DFT results

Task: estimate the MACE-MPA-0 (machine-learned potential) result for CoNiCu (P3m1).
Answer: volume 11 Å³/atom

Task: estimate the PBEsol result for the (11-20) surface plane of NiAl7 (P-6m2) (5.7 Å slab).
Answer: surface energy 1.2 J/m2

Task: estimate the PBEsol result for NaBi (P4/mmm).
Answer: formation energy -0.3 eV/atom
When NaBi (P4/mmm) is measured, the formation enthalpy is -15.6 kcal/mol (298 K).

Q: What does PET-OMat-S (machine-learned potential) give for the (10-10) surface plane of hcp Ni (P6_3/mmc) (8.5 Å slab)?
A: The surface energy is 2.1 J/m2.
Experimentally, Ni (Fm-3m) has a mean surface energy of 2.28 J/m² (crystal-vapor).

Task: estimate the HSE03 result for InGaCuO4 (R3m).
Answer: magnetic moment 0.1 μB/atom

Task: estimate the r2SCAN result for the (110) surface plane of CsCl-type SiCo (5.9 Å slab) (remark: doubtful).
Answer: work function 4.9 eV
Experimentally, SiCo (P213) has a work function of 4.87 eV (polycrystal).

Task: estimate the PBE result for the (110) surface of Na2CdSi (F-43m) (7.4 Å film) (remark: doubtful).
Answer: density of states within about 0.2 eV of the Fermi level 0.270 states/eV per atom

Q: What does r2SCAN+rVV10 give for the (001) surface plane of galena (PbS) (Fm-3m) (12.1 Å slab)?
A: The ionization potential is 4.6 eV.
When PbS (Fm-3m) is measured, the ionisation energy is 5 eV (photoemission threshold).

Q: What does PET-OMAD-S (machine-learned potential) give for AlIn5P3As3 (Pm)?
A: The volume is 26 Å³/atom.

Q: What does PBE give for a neutral iodine monovacancy in marshite (CuI) (32-atom supercell, Cu-rich conditions)?
A: The formation energy is 2.2 eV.

Task: estimate the PET-MAD-S 1.6 (machine-learned potential) result for niobium incorporated on the hafnium sublattice in ordered Hf0.5Ti0.5Te2 (P-3m1) (substituted fraction x = 1/4) (remark: doubtful: it includes the strain energy of another functional's geometry).
Answer: substitution energy 1.6 eV

Q: What does LDA give for C49-TiSi2 (+1.5% biaxial strain in the (010) plane)?
A: The density of states within about 0.4 eV of the Fermi level is 0.305 states/eV per atom.

Task: estimate the PBE result for the (100) surface plane of SrCaTi2O6 (I-42m) (10.8 Å slab).
Answer: electron affinity 3.8 eV

Q: What does PBEsol give for niobium incorporated on the titanium sublattice in TiNiSi2 (Pmmm) (substituted fraction x = 1/8)?
A: The substitution energy is 0.6 eV.

Task: estimate the LDA result for the (110) surface plane of CsRbGeF6 (F-43m) (6.4 Å slab).
Answer: electron affinity 2.4 eV

Task: estimate the PBE0@PBE result for the (010) surface of In2O3 (Pbcn) (11.0 Å film).
Answer: calculated smallest direct gap 2.330 eV
In experiments on bulk In2O3 (Ia-3), the band gap is 2.61 eV.

Task: estimate the PBEsol result for the (110) surface plane of Hf2MnCo (P4/mmm) (8.8 Å slab) (remark: doubtful).
Answer: mean distance to the nearest neighbour 2.590 Å, distance between the film's outermost nuclei 6.596 Å and shortest distance between two atoms 2.528 Å

Task: estimate the HSE06@PBE result for the (110) surface plane of cubic SrF2 (8.0 Å slab).
Answer: electron affinity 0.8 eV

Task: estimate the MACE-MPA-0+D3(BJ) (machine-learned potential) result for Na2LiGaAs2 (Cmce).
Answer: volume 20 Å³/atom
In experiments on Na2LiGaAs2 (Cmce), the volume is 20.82 Å³/atom (diffraction).

Task: estimate the rev-vdW-DF2 result for a neutral Mo vacancy (next to 6 Se) in MoSSe (P-6m2) (24-atom cell).
Answer: mean outward shift of the defect site's first shell of neighbours -0.080 Å and largest shift of a host atom 0.081 Å

Task: estimate the LDA result for B substituting for P (site 4 of 5) in TaWMo3P5 (P3m1) (1 in 20).
Answer: substitution energy 1.3 eV

Task: estimate the PBEsol result for SnGeSTe (Cm).
Answer: volume 25 Å³/atom

Q: What does PBEsol give for the (11-20) surface plane of InGa2AlSb4 (P3m1) (11.0 Å slab)?
A: The electron affinity is 3.9 eV.

Task: estimate the PBEsol result for a neutral Y-on-Sc antisite (site 3 of 3) in Y2Sc3InN6 (Cm) (24-atom cell, from the pure elements).
Answer: formation energy 0.3 eV